Simulation summary

DFT-PBE predicts that SnCdSb$_2$ [#156] (P = 3 GPa) has a lattice constant a of 4.588 Å, a lattice constant c of 7.435 Å, a density of 5.815 g/cm³, a mean distance to the nearest neighbour of 2.771 Å and a mean distance from the Sb site to its 4 nearest neighbours of 2.814 Å.
DFT (LDA) gives AlGa$_3$O$_6$ [#146] a mean electron effective mass of 0.28 electron masses.
DFT-PBE predicts that GaH$_2$F [#123] (remark: doubtful) has a volume of 11.8 Å³ per atom.
DFT-PBE gives GaInO$_3$ [#8] (uniaxially strained by -1% along [010]) a volume of 12.7 Å³ per atom. When unstrained GaInO3 (P63/mmc) is measured, the volume is 11.42 Å³/atom (diffraction).
revTPSS gives Ni$_2$SSe [#156] a density of states within about 0.2 eV of the Fermi level of 0.835 states/eV per atom and a mean Fermi velocity of 4.030 10⁵ m/s.
HSE06@PBE predicts that Al$_4$P$_3$As [#115] ((001) plane strained biaxially by +1.5%) has a calculated smallest direct gap of 2.103 eV.
PET-MAD-S 1.6 (machine-learned potential) gives Pb3Ge5 [C222] a volume of 24.1 Å³ per atom.
DFT-r2SCAN gives antifluorite dimagnesium germanide [#225] a lattice constant a of 6.367 Å, a density of 3.120 g/cm³ and a mean distance to the nearest neighbour of 2.757 Å. In experiments on it, a = 6.392 Å (fluorite type (C1)) and the density is 3.08 g/cm³ (antifluorite).